Calculated properties

Compound & Symmetry & System & Method & Remark & Result & experiment \\
\hline
gallium antimonate & F4̄3m, no. 216 & - & r2SCAN & doubtful & directionally averaged hole effective mass (harmonic mean) 2.577 mₑ & - \\
PbSc2HfO6 & R3 & - & optB88-vdW & - & directionally averaged hole effective mass (harmonic mean) 8.061 mₑ & - \\
Sr₂BN₂I & R3̄m, no. 166 & - & BEEF-vdW & - & atomic volume 24.3 Å3/atom & Sr2BN2I (P21/m): volume 23.97 Å³/atom (diffraction) \\
Ba₂SH₂ & P3̄m1, no. 164 & - & r2SCAN & - & atomic volume 25.9 Å3/atom & - \\
tetragonal scheelite BiVO4 & I41/a & -2% biaxial strain in the (001) plane & MACE-MPA-0 (machine-learned potential) & - & strain energy per atom 7.127 meV per atom; mean biaxial stress (tension positive) -4.417 GPa & - \\
CaCuRuGe₂ & I4̄m2, no. 119 & - & HSE06 & - & density of states within about 0.2 eV of the Fermi energy 0.467 states/eV per atom & - \\
Mg2HfZrPt4 & P4/mmm & - & HSEsol+SOC & - & density of states within about 0.2 eV of the Fermi energy 0.408 states/eV per atom & - \\
hexagonal Mn3Ge & P63/mmc & - & r2SCAN & - & lowest zone-centre optic mode frequency (negative when imaginary) 115.2 cm⁻¹ & - \\